Calculated properties

- PtMgLiP (No. 216): RPA@r2SCAN (remark: doubtful: it includes the strain energy of another functional's geometry) E_f -0.6 eV/atom
- TaPtAl (I4mm): GGA-PBEsol bulk resistivity × MFP, directional mean 20.45 10⁻¹⁶ Ω m², in-plane ρλ product 17.61 10⁻¹⁶ Ω m², ρλ along the c-axis 30.21 10⁻¹⁶ Ω m², isotropic Poisson ratio (VRH) 0.314, longitudinal sound speed in the polycrystalline material 4.768 km s⁻¹, polycrystalline shear wave velocity 2.483 km s⁻¹
- ZnBeTe2 (No. 31): vdW-DF2 compression modulus 42 GPa
- BaB2SnO6 (No. 148), under biaxial strain of -1% in the (0001) plane: PET-OMAD-S (machine-learned potential) volume per atom 13 Å³/atom
- RhLaP (No. 109): GGA-PBEsol (remark: without LO-TO splitting) maximum zone-center phonon frequency (no LO-TO splitting) 334 cm⁻¹
- Cu3Sr2BaO6 (No. 12): HSE06 hybrid DFT E_f -1.6 eV/atom
- Co4HfSc (No. 216): PBEsol+DMFT largest long-lived d-shell local moment in the paramagnetic state 0.245 μ_B, maximum short-time (τ = 0) d-shell moment 1.465 μ_B, mass enhancement m*/m 1.439
- Zn4Mg2S5Te (No. 143): HSE06 hybrid DFT volume per atom 22 Å³/atom
- Fr2MnCdBrCl5 (Cm): HSE06 hybrid DFT highest zone-center phonon frequency of the computed cell 247.2 cm⁻¹, maximum spin magnetic moment on a single atom 4.619 μ_B, excess enthalpy over a mechanical mixture of Amm2 Fr2Mn2BrCl5 and Amm2 Fr2Cd2BrCl5 0.601 meV atom⁻¹
- CuAuTi4 (No. 123): HSE06 hybrid DFT (remark: doubtful: it includes the strain energy of another functional's geometry) E_f -0.2 eV/atom
- LiIr2Zr (No. 123), at the lattice parameters of ZrIr2Zn: GGA-PBEsol bulk resistivity at room temperature 21 μΩ·cm
- Pt2BaP4 (No. 71): HSE06 hybrid DFT E_f -0.8 eV/atom
- AlSiTe (R-3m), +4.5% shear strain between [1-100] and [0001]: HSE06 hybrid DFT calculated band gap Eg 1.3 eV
- Mo2VB2 (No. 127): PET-OMAD-S (machine-learned potential) compression modulus 276 GPa
- ZnCd2Se3 (No. 156): HISS+SOC calculated band gap Eg 1.8 eV; vs expt.: ZnCd2Se3 (alloy, P63mc): band gap 1.99 eV (295 K, photoluminescence)
- VWTa2P4 (No. 187): GGA-PBEsol volume per atom 15 Å³/atom
- CaBa2O3 (No. 15): r2SCAN meta-GGA volume per atom 20 Å³/atom
- Hf2TiMnAl3 (P6mm), -2% uniaxial strain along [11-20]: r2SCAN+rVV10 (remark: doubtful) magnetization M 0.3 μ_B/atom
- Au3AgZn4 (R-3m), at 10 GPa: GGA-PBEsol softest optical mode frequency at q = 0 (negative if unstable) 55.69 cm⁻¹
- Mn4TiTa (No. 216): r2SCAN meta-GGA (remark: doubtful) DOS within ~0.2 eV of EF 0.567 states/eV per atom, spin polarisation near the Fermi level 44.95 %, G_Hill 101.2 GPa, aggregate Young's modulus Y (VRH) 256.9 GPa, single-crystal elastic constant C11 317.0 GPa, single-crystal elastic constant C12 119.9 GPa
- Pt5CdP (No. 123): HSE06 hybrid DFT volume per atom 16 Å³/atom
- MoGaO4F (No. 129), external pressure of 4 GPa: GW (G0W0 from HSE06) calculated minimum direct band gap 6.128 eV
- V3HfP2 (No. 107), under biaxial strain of +0.75% in the (110) plane: PET-OMAD-S (machine-learned potential) (remark: without LO-TO splitting) maximum zone-center phonon frequency (no LO-TO splitting) 406 cm⁻¹
- Bi3Zn4Cs (No. 123): r2SCAN meta-GGA (remark: without LO-TO splitting) maximum zone-center phonon frequency (no LO-TO splitting) 165 cm⁻¹